revTPSS predicts that LaPd2As2 [I4/mmm] has a formation energy of -0.9 eV per atom.
rVV10 predicts that karrooite (MgTi2O5) [Cmcm] has an elastic constant C33 of 243 GPa, an elastic constant C44 of 73.3 GPa and an elastic constant C66 of 51.4 GPa.
In the lab, KClO3 (P21/m) shows a band gap of 8.0 eV (reflection and photoemission yield spectra). HSE06+D3 predicts that monoclinic potassium chlorate [P2_1/m] has a theoretical bandgap energy of 7.3 eV.
revPBE+D3 gives RuSe2 [Pa-3] a theoretical minimum direct energy gap of 0.62 eV.
optB86b-vdW gives hexagonal Cs2W3O9(TeO3) [P6_3] a bulk modulus K of 59 GPa.
vdW-DF-cx predicts that bixbyite gadolinium oxide has a spin magnetic moment of Gd of 6.79 μ_B.
As measured, AgGaS2 (I-42d) has a shear modulus of 19 GPa, a Young's modulus of 52 GPa, a Poisson's ratio of 0.37, a C11 of 87.9 GPa (chalcopyrite, Brillouin scattering), a C12 of 58.4 GPa (chalcopyrite, Brillouin scattering) and a C13 of 59.2 GPa (tetragonal, single crystal, 298 K). BLYP gives chalcopyrite silver gallium sulfide [I-42d] a G_iso of 21.5 GPa, an E (polycrystalline average) of 56.4 GPa, a polycrystalline Poisson's ratio ν of 0.314, an elastic constant C11 of 71.1 GPa, an elastic constant C12 of 41.2 GPa and an elastic constant C13 of 41.6 GPa.
r²SCAN+D4 predicts that layered lithium cobalt oxide [R-3m] (remark: the highest polar mode's) has a TO phonon frequency at Γ of 590 cm^-1.